Measurements on unstrained Co3Ti (Pm-3m) find a volume of 11.80 Å³/atom (diffraction). When γ′-Co3Ti (-1.5% uniaxial strain along [111]) is calculated with EAM (force field), the volume is 12.5 Å3/atom.
When Hf3GaN2 (Immm) is calculated with SOGGA, the volume is 13.9 Å3/atom.
When monoclinic AgNa5As2S8 (Pm) (+0.75% uniaxial strain along [010]) is calculated with PET-OMAD-S (machine-learned potential), the volume is 25.5 Å3/atom.
We ran r²SCAN on cubic In3MnSr (Pm-3m) (-1% uniaxial strain along [001]) and found that its volume is 27.1 Å3/atom.
When monoclinic ordered Hf0.5Ti0.5CoB3 (C2/m) (at 2.5 GPa) is calculated with PET-OMAD-S (machine-learned potential), the volume is 8.4 Å3/atom.
When tetragonal NiCuRh8 (P4/mmm) is calculated with GGA-PBEsol, the volume is 13.0 Å3/atom.
In experiments on CO2 (Pa-3) at ambient pressure, the volume is 14.82 Å³/atom (150 K, diffraction). We ran HSE06+D3 on CO2 (Pbcn) (at 1.5 GPa) and found that its volume is 13.5 Å3/atom.
When monoclinic NiPdTi2Si4 (Pm) (-3.6% uniaxial strain along [010]) is calculated with r²SCAN+rVV10, the volume is 13.6 Å3/atom.
We ran PET-OMat-S (machine-learned potential) on tetragonal ZnPd6Ta (P4/mmm) (at 9 GPa) and found that its volume is 14.6 Å3/atom.
We ran PET-OMat-S (machine-learned potential) on rhombohedral NiTi3Te6 (R-3) and found that its volume is 24.0 Å3/atom.
When monoclinic ordered ZnSe0.2Te0.8 (Cm) (+3% uniaxial strain along [001]) is calculated with CHGNet 0.3.0 (machine-learned potential), the volume is 28.6 Å3/atom.
When AgCu3Al8 (C222) is calculated with GGA-PBEsol, the volume is 15.2 Å3/atom.
Experimentally, LiCN (Pnma) at ambient pressure has a volume of 17.69 Å³/atom (diffraction). We ran HSE06 on LiCN (Cc) (at 0.5 GPa) and found that its volume is 14.1 Å3/atom.
When C20H28Br2O4 (P21/c) at ambient pressure is measured, the volume is 9.72 Å³/atom (100 K, diffraction). When monoclinic C20H28Br2O4 (P2_1/c) (at 4 GPa) is calculated with r²SCAN+D3(BJ), the volume is 7.8 Å3/atom.
We ran r²SCAN+SOC on Pd4Ag2AlZn (P4/mmm) and found that its volume is 15.0 Å3/atom.
When monoclinic ordered HfSSe0.5Te0.5 (Pm) is calculated with rVV10, the volume is 25.7 Å3/atom.
When hexagonal Cu2Y2Se (P-6m2) is calculated with r²SCAN, the volume is 21.4 Å3/atom.
When tetragonal ordered Cs0.5K1.5S (P-4m2) is calculated with HSE06, the volume is 37.2 Å3/atom.
When rhombohedral ordered Hg0.25Cd0.75Te0.25Se0.75 (R3m) is calculated with r²SCAN, the volume is 30.6 Å3/atom.
When cubic SrGeS3 (Pm-3m) is calculated with vdW-DF2, the volume is 25.4 Å3/atom.
When monoclinic CdSr2GeN (P2_1/m) is calculated with r²SCAN, the volume is 25.0 Å3/atom.
We ran vdW-DF2 on tetragonal PtCoLaSi2 (P4/nmm) and found that its volume is 18.8 Å3/atom.
When tetragonal HfCu2MgTe4 (I-42m) is calculated with HSE06, the volume is 30.2 Å3/atom.
When HMgOF (Pnma) is measured, the volume is 9.10 Å³/atom (diffraction). We ran r²SCAN on orthorhombic HMgOF (Pmn2_1) and found that its volume is 8.6 Å3/atom.
We ran r²SCAN on WNi7 (P-6m2) and found that its volume is 11.0 Å3/atom.
When monoclinic PdCuCoY4 (P2/m) is calculated with GGA-PBEsol, the volume is 21.9 Å3/atom.
We ran GGA-PBEsol on Ta2Ti2WRu3 (P4mm) and found that its volume is 15.2 Å3/atom.
When Cu8Ge (I4/mmm) (at 10 GPa) is calculated with PET-MAD-S 1.6 (machine-learned potential), the volume is 11.1 Å3/atom.
Experiment gives unstrained TiCaO3 (I4/mcm) a volume of 11.76 Å³/atom (298 K, diffraction). When tetragonal TiCaO3 (I4/mcm) (-2.25% uniaxial strain along [001]) is calculated with GGA-PBEsol, the volume is 11.0 Å3/atom.
When monoclinic ordered Cu2Si0.5Ge0.5Te3 (Cm) (-2.4% biaxial strain in the (100) plane) is calculated with HSE06, the volume is 25.8 Å3/atom.
We ran r²SCAN on orthorhombic Cu2CaO3 (Pmmn) (+1% biaxial strain in the (001) plane) and found that its volume is 12.3 Å3/atom.
We ran GGA-PBEsol on orthorhombic PtPd3CoNi5 (Pmm2) and found that its volume is 12.3 Å3/atom.